Q: What does HSE03 give for CuLi2MoO8W [P1] (remark: doubtful)?
A: The calculated widest gap near the Fermi level is 3.012 eV.

In the lab, Mo2Se3Te (alloy, P63/mmc) shows an optical gap of 1.42 eV (1 layer, photoluminescence peak).
Task: estimate the DFT-HSE06 result for As substituting for Te in Mo2Se3Te [P3m1] (1 in 4).
Answer: calculated widest gap near the Fermi level 0.877 eV and calculated gap between filled and empty levels 0.000 eV

Task: estimate the DFT-PBEsol result for Mg3NF3 [Pm-3m].
Answer: calculated widest gap near the Fermi level 3.691 eV and calculated gap between filled and empty levels 3.691 eV

Task: estimate the DFT-PBEsol result for a neutral Sr-on-Ba antisite in SrBaF4 [P4/mmm] (24-atom cell).
Answer: calculated widest gap near the Fermi level 6.351 eV and calculated gap between filled and empty levels 6.351 eV

Measurements on In0.5Al0.5N (alloy, wurtzite, P63mc) find an optical gap of 2.56 eV (film, sputtered on sapphire, degenerate n-type 10^20-10^21 cm-3, Burstein-Moss shifted).
Task: estimate the DFT-r2SCAN result for a germanium dopant on an indium site in ordered In0.5Al0.5N [Pmc21] ((001) biaxial strain ε_∥ = +0.8% (ordered-cell indexing), 1 of 8 sublattice sites).
Answer: calculated widest gap near the Fermi level 1.601 eV and calculated gap between filled and empty levels 0.000 eV

Q: What does HSE06@PBE give for Ga3InSSe3 [P3m1] (at a (0001) biaxial strain of +2%, indices referred to the ordered structure's axes)?
A: The calculated widest gap near the Fermi level is 0.915 eV and the calculated gap between filled and empty levels is 0.915 eV.

Task: estimate the PBE0 result for GaInSSe [R3m].
Answer: calculated widest gap near the Fermi level 2.164 eV and calculated gap between filled and empty levels 2.164 eV

Q: What does DFT-PBE give for a neutral vacant selenium site (next to 4 Cd) in Cd3S2Se2Zn [P3m1] (periodic cell with 32 atoms)?
A: The calculated widest gap near the Fermi level is 1.021 eV and the calculated gap between filled and empty levels is 1.021 eV.

As measured, BaS3 (P-421m) has a band gap of 2.51 eV (nanostructure, diffuse reflectance).
Task: estimate the DFT (LDA) result for a neutral vacant barium site in BaS3 [P-421m] (periodic cell with 32 atoms).
Answer: calculated widest gap near the Fermi level 1.410 eV and calculated gap between filled and empty levels 0.000 eV

Experiment gives undoped HfS3 (ZrSe3 type, P21/m) an optical gap of 2.8 eV (optical absorption).
Q: What does DFT-HSE06 give for Ta substituting for Hf in HfS3 [P21/m] (under +1.5% of biaxial strain in the (001) plane, 1 in 8)?
A: The calculated widest gap near the Fermi level is 1.147 eV, the calculated gap between filled and empty levels is 0.522 eV, the net spin moment of the cell is 0.999 μB and the largest spin moment on one atom is 0.560 μB.

Task: estimate the DFT-PBEsol result for a neutral Sc-on-Cd antisite in CdSc2O4 [Fd-3m] (28-atom cell).
Answer: calculated widest gap near the Fermi level 3.135 eV and calculated gap between filled and empty levels 0.000 eV

Task: estimate the DFT-r2SCAN result for Sb substituting for Cd (site 1 of 4) in Cd6SSe5 [R3] (1 in 12) (remark: doubtful: the moment doesn't fit the electron count, so bands are partly filled on this k-mesh).
Answer: calculated widest gap near the Fermi level 0.631 eV and calculated gap between filled and empty levels 0.000 eV

Task: estimate the DFT-HSE06 result for CdHgSSe [P3m1].
Answer: calculated widest gap near the Fermi level 0.866 eV and calculated gap between filled and empty levels 0.866 eV

Q: What does DFT-HSE06 give for HfZrO4 [I-4m2]?
A: The calculated widest gap near the Fermi level is 5.727 eV and the calculated gap between filled and empty levels is 5.727 eV.

Task: estimate the WC result for a neutral O vacancy (next to 1 Si and 2 Ti) in TiSiO4 [Pnc2] (24-atom cell).
Answer: calculated widest gap near the Fermi level 1.387 eV and calculated gap between filled and empty levels 0.846 eV

Q: What does DFT-r2SCAN give for Al3N7Sc2Y2 [R-3m]?
A: The calculated widest gap near the Fermi level is 0.740 eV and the calculated gap between filled and empty levels is 0.740 eV.